DFT results

Task: estimate the DFT (PBE) result for LiMn2S4 (space group Fd-3m).
Answer: largest local magnetic moment (spin contribution) 2.447 μB

Task: estimate the r2SCAN meta-GGA result for MgMnSnO4 (space group Imma).
Answer: largest local magnetic moment (spin contribution) 4.500 μB

Task: estimate the r2SCAN meta-GGA result for monoclinic Gd2O3 (-1.2% (001) biaxial strain).
Answer: largest local magnetic moment (spin contribution) 6.753 μB

Task: estimate the revPBE result for Fe2TiO5 (space group Cmc21) (+3% uniaxial strain along [100], other dimensions held).
Answer: largest local magnetic moment (spin contribution) 3.982 μB

Q: What does PBE+D3(BJ) give for PrBiSe2Cl2 (space group P4mm)?
A: The largest local magnetic moment (spin contribution) is 1.916 μB.

Q: What does PBE+U give for Mn4B6O15 (space group P1)?
A: The largest local magnetic moment (spin contribution) is 3.910 μB.

Task: estimate the r2SCAN meta-GGA result for AgCu2CrO4 (space group C2/c).
Answer: largest local magnetic moment (spin contribution) 1.680 μB

Q: What does PBE+U give for HgFeGe2O6 (space group C222)?
A: The largest local magnetic moment (spin contribution) is 3.710 μB.

Task: estimate the PBE+U result for AgInV2O6 (space group Cmcm).
Answer: largest local magnetic moment (spin contribution) 1.050 μB

Q: What does DFT (PBEsol) give for a two-dimensional crystal of AlFeP2S6?
A: The largest local magnetic moment (spin contribution) is 2.732 μB.

Q: What does r2SCAN meta-GGA give for MnTa2O6 (space group P42/mnm) (on the lattice of MgTa2O6)?
A: The largest local magnetic moment (spin contribution) is 4.334 μB.

Q: What does r2SCAN meta-GGA give for FeNi2As2O9 (space group P1)?
A: The largest local magnetic moment (spin contribution) is 4.040 μB.

Q: What does PBE+U give for NaLiMn3O7 (space group Fmmm)?
A: The largest local magnetic moment (spin contribution) is 3.140 μB.

Task: estimate the DFT (PBEsol) result for MgNiTi2O6 (space group R3) (+1% (0001) biaxial strain).
Answer: largest local magnetic moment (spin contribution) 1.499 μB, strain-induced change in total energy 2.392 meV per atom and mean in-plane stress (negative in compression) 3.972 GPa

Task: estimate the PBEsol+U result for HgV2P4O14 (space group P-1).
Answer: largest local magnetic moment (spin contribution) 1.835 μB

Task: estimate the HSE06 hybrid DFT result for BaMnO3 (space group R3m).
Answer: largest local magnetic moment (spin contribution) 2.912 μB
In the lab, BaMnO3 (P63/mmc) shows an ordered moment of 1.31 μB (for Mn, 1.7 K, neutron powder diffraction).

Task: estimate the PBE+U result for CsNaMnO3 (space group Cmcm).
Answer: largest local magnetic moment (spin contribution) 3.000 μB

Q: What does r2SCAN meta-GGA give for Na2Li4MnO5 (space group I4mm)?
A: The largest local magnetic moment (spin contribution) is 2.830 μB.

Task: estimate the DFT (PBE) result for LiVF4 (space group I41md).
Answer: largest local magnetic moment (spin contribution) 1.830 μB

Task: estimate the DFT (PBE) result for LaYCr2O6 (space group R3) (-1% uniaxial strain along [0001]).
Answer: largest local magnetic moment (spin contribution) 2.615 μB, strain-induced change in total energy 4.124 meV per atom and axial stress under uniaxial loading (tensile positive) -2.077 GPa

Q: What does r2SCAN meta-GGA give for Mn2Au3Ni3 (space group P-4m2)?
A: The largest local magnetic moment (spin contribution) is 4.103 μB.

Task: estimate the MS2 result for B2 HfCo (under an applied pressure of 4 GPa) (remark: not the ground state; doubtful).
Answer: largest local magnetic moment (spin contribution) 1.237 μB

Q: What does HSE06+D3(BJ) give for CsVBr3 (space group P63/mmc) (remark: not the ground state)?
A: The largest local magnetic moment (spin contribution) is 2.553 μB.
Measurements on CsVBr3 (P63/mmc) find an ordered moment of 1.8 μB (CsNiCl3 type, for V, extrapolated to 0 K, neutron diffraction).

Task: estimate the DFT-LDA result for rhodochrosite (MnCO3) (space group R-3c) (+3% shear strain between [0001] and [11-20]) (remark: not the ground state).
Answer: largest local magnetic moment (spin contribution) 4.821 μB
When unstrained MnCO3 (calcite, R-3c) is measured, the ordered moment is 5 μB (for Mn).